Computed values

Compound & Space group & System & Theory & Remark & Result & measured \\
\hline
Se2S & P21 & - & GLLB-SC & - & theoretical VBM–CBM gap 2.82 eV & - \\
Zn5SeTe4 & No. 119 & - & DFT-HSE06 & - & theoretical smallest direct gap 2.038 eV & - \\
indium(III) sulfide & No. 167 & uniaxially strained by -0.75% along [0001] & DFT (LDA) & doubtful: the gap is so narrow that the bands may be inverted & m_e* 0.06 m₀ & - \\
CsAgCdS2 & P2/c & - & r2SCANh & - & theoretical VBM–CBM gap 3.01 eV & CsAgCdS2 (alloy, I4/mmm): band gap 2.42 eV (diffuse reflectance) \\
PSnF7 & No. 2 & - & optPBE-vdW & doubtful & harmonic average of the effective mass of holes over crystal directions 4.483 m₀ & - \\
C10H6F6N2O2 & No. 2 & - & r2SCAN+D4 & - & theoretical smallest direct gap 3.426 eV & - \\
Ba2Sr4N3H3 & C2/m & - & vdW-DF2 & - & m_e* 0.57 m₀ & - \\
AgNiCo2 & No. 11 & - & PET-OMat-S (machine-learned potential) & without LO-TO splitting & top zone-centre optical mode 260 1/cm & - \\
ZrRu5Si4 & P4/mmm & +3.38% shear strain between [001] and [100] & DFT-r2SCAN & - & electronic density of states near the Fermi level (within about 0.2 eV) 0.361 states/eV per atom; elastic strain energy 1.376 meV per atom; shear stress component 1.195 GPa & - \\
Zr3AlTe & Cmcm & - & DFT-r2SCAN & - & Debye characteristic temperature from elastic data 265.8 K & - \\
Zn3CdO4 & No. 166 & under biaxial strain of +1% in the (0001) plane & DFT-PBEsol & doubtful: the gap is so narrow that the bands may be inverted & m_e* 0.14 m₀ & - \\
InHg2AgSc4 & No. 166 & - & PET-OMat-S (machine-learned potential) & - & elastic stiffness constant C44 27.73 GPa; VRH Poisson's ratio 0.317; polycrystalline longitudinal sound velocity 3.880 km s⁻¹; transverse wave speed c_T in a polycrystalline solid 2.009 km s⁻¹; Debye characteristic temperature from elastic data 239.9 K & - \\
Ti2IrSi2 & P4/mbm & - & DFT-PBEsol & without LO-TO splitting & top zone-centre optical mode 485 1/cm & - \\
AuRhMn2Sb2 & No. 115 & - & PBEsol+SOC & - & electronic density of states near the Fermi level (within about 0.2 eV) 0.312 states/eV per atom; largest atomic spin magnetic moment 3.813 μ_B; magnitude of the largest atomic orbital magnetic moment 0.029 μ_B & - \\
ZnCdTe2 & No. 160 & under biaxial strain of -2% in the (0001) plane & DFT-PBEsol & - & lattice parameter a 4.333 Å; c-axis lattice parameter 22.12 Å; ρ_calc 5.999 g cm⁻³; avg. NN distance r_NN 2.654 Å; shortest Cd–X distance (X in the first shell) 2.747 Å; longest Cd–neighbour distance in the first coordination sphere 2.779 Å & - \\
In2TeS & No. 46 & under biaxial strain of +1.2% in the (001) plane & PET-OMat-S (machine-learned potential) & - & volume 31.2 Å³/atom & - \\
SnSi7C8 & R3m & +2% biaxial strain in the (0001) plane & PET-MAD-S 1.6 (machine-learned potential) & - & volume 11.5 Å³/atom & - \\
Fe5V4Ge & No. 123 & - & PBEsol+DMFT & - & maximum long-time d-shell magnetic moment in the paramagnetic phase 0.794 μ_B; maximum instantaneous local moment of a d shell 1.877 μ_B; effective mass enhancement 1.850 & - \\
BaKTeF & No. 129 & - & AM05 & doubtful: it includes the strain energy of another functional's geometry & formation enthalpy -2.14 eV/atom & - \\
UKCsBr6 & No. 216 & under biaxial strain of +0.5% in the (111) plane & DFT-PBEsol & - & total magnetic moment per atom 0.22 μB/atom & - \\
PtW8 & No. 139 & - & SevenNet-l3i5 (machine-learned potential) & - & formation enthalpy 0.04 eV/atom & - \\
In3CuPt2La3 & No. 189 & shear strain of +4.5% between the [0001] and [1-100] directions & r2SCAN+D3(BJ)-ATM & - & electronic density of states near the Fermi level (within about 0.2 eV) 0.571 states/eV per atom; elastic strain energy 7.337 meV per atom; shear stress component 2.211 GPa & - \\
rhombohedral CuScO2 & - & under biaxial strain of +4.5% in the (0001) plane & PBEsol+U & - & volume 13.4 Å³/atom & unstrained CuScO2 (R-3m): volume 12.75 Å³/atom (diffraction) \\
C3H6NSb & No. 15 & at 2 GPa & rVV10 & - & frequency of the lowest Γ-point optical mode (negative values denote imaginary frequencies) 35.68 1/cm & - \\